{"formula": "HfTa₄", "sg": "C2/m", "xc": "GGA-PBEsol", "atomic volume [A^3/atom]": 18.3}
{"formula": "NiAu₃", "sg": "P4/mmm", "xc": "OFR2", "electronic density of states near the Fermi level (within about 0.2 eV) [states/eV per atom]": 0.611}
{"formula": "PtB", "sg": "Cmcm", "xc": "HSE", "calculated VBM–CBM gap [eV]": 0.00}
{"formula": "VS", "sg": "P6̄m2", "xc": "PET-OMAD-S (machine-learned potential)", "atomic volume [A^3/atom]": 12.7, "lab value": "VS (P63/mmc): volume 14.21 Å³/atom (diffraction)"}
{"formula": "Cd₅SSe₃Te", "sg": "R3m", "case": "+2.4% uniaxial strain along [11-20]", "xc": "GGA-PBEsol", "calculated VBM–CBM gap [eV]": 0.00}
{"formula": "VNIBr₃", "sg": "P1̄", "case": "on the lattice of VNICl3", "xc": "rVV10", "mean nearest-neighbour distance [angstrom]": 2.110, "avg. 1NN shell distance (Br site) [angstrom]": 2.494}
{"formula": "Hf₃Rh₆Zn₂Ga", "sg": "Immm", "xc": "HSE", "atomic volume [A^3/atom]": 15.2}
{"formula": "Ti₂Co₃NiAl₆", "sg": "I4mm", "case": "at 6 GPa", "xc": "r²SCAN", "relative volume variation [%]": -3.468}
{"formula": "ScBiS3", "sg": "P21/m", "xc": "WC", "direction-averaged hole mass m_h (harmonic mean) [m0]": 0.618}
{"formula": "Pb4SSe2Te", "sg": "P2/m", "xc": "SCAN", "remark": "doubtful: it includes the strain energy of another functional's geometry", "heat of formation [eV per atom]": -0.53}
{"formula": "rock-salt MgO", "case": "+1.5% uniaxial strain along [111]", "xc": "GGA-PBEsol", "atomic volume [A^3/atom]": 9.5, "lab value": "unstrained MgO (Fm-3m): volume 9.33 Å³/atom (298 K, diffraction)"}
{"formula": "ZrSe₂", "sg": "R3̄m", "case": "at 4 GPa", "xc": "r²SCAN+rVV10", "atomic volume [A^3/atom]": 24.0}
{"formula": "KNaLiAlH₆", "sg": "F4̄3m", "xc": "r²SCAN+D3(BJ)-ATM", "remark": "doubtful: the cell and its end members may not have kept one structure", "formation energy referenced to the Fm3̄m phases of K₂LiAlH₆ and Na₂LiAlH₆ [meV/atom]": 8.646}
{"formula": "CaZn₂GaAl", "sg": "I4̄m2", "xc": "r²SCAN", "ρλ product along [001] [10⁻¹⁶ Ω m²]": 12.96}
{"formula": "In2Te5", "sg": "I4/m", "xc": "r²SCAN", "a [angstrom]": 8.252, "unit-cell parameter c [angstrom]": 7.423, "density ρ [g/cc]": 5.700, "mean nearest-neighbour distance [angstrom]": 2.864, "shortest bond length from In to its first coordination sphere [angstrom]": 2.834, "distance from In to its farthest first-shell neighbor [angstrom]": 2.834}
{"formula": "CsAsS₂", "sg": "R3̄m", "xc": "HSE", "density ρ [g/cc]": 4.410, "mean nearest-neighbour distance [angstrom]": 2.817, "a [angstrom]": 3.863, "unit-cell parameter c [angstrom]": 23.77, "mean bond length between the As site and its 6 nearest neighbours [angstrom]": 2.615}
{"formula": "YZrPSe", "sg": "R3m", "xc": "GGA-PBEsol", "atomic volume [A^3/atom]": 20.7}
{"formula": "ScZr₂MgN", "sg": "P4/mmm", "xc": "GGA-PBEsol", "lowest zone-centre optic mode frequency (negative when imaginary) [1/cm]": 182.4}
{"formula": "wurtzite ZnO", "sg": "P6₃mc", "case": "+1% uniaxial strain along [1-100], other dimensions held", "xc": "optB88-vdW", "strain-induced change in total energy [meV/atom]": 0.743, "uniaxial stress (tension positive) [GPa]": 1.856}
{"formula": "TaRuCo", "sg": "P6₃/mmc", "case": "-1.5% uniaxial strain along [0001]", "xc": "MS2", "electronic density of states near the Fermi level (within about 0.2 eV) [states/eV per atom]": 0.593}
{"formula": "ZnGa₂GeN₄", "sg": "Pm", "xc": "r²SCAN", "heat of formation [eV per atom]": -0.45}
{"formula": "Lu₂CN₂O₂", "sg": "P3̄m1", "xc": "GGA-PBEsol", "lowest zone-centre optic mode frequency (negative when imaginary) [1/cm]": 92.17, "mean electronic dielectric constant ε_∞": 4.249, "static refractive index n(0) averaged over directions": 2.061, "optical anisotropy Δn (n_e − n_o)": 0.332}
{"formula": "antiperovskite La3AlN", "sg": "Pm-3m", "xc": "r²SCAN", "density ρ [g/cc]": 5.729, "mean nearest-neighbour distance [angstrom]": 2.761, "a [angstrom]": 5.100, "mean bond length between the N site and its 6 nearest neighbours [angstrom]": 2.550, "lab value": "a = 5.09 Å (X-ray diffraction)"}
{"formula": "KNa2P", "sg": "Pmmn", "xc": "r²SCAN", "atomic volume [A^3/atom]": 28.0}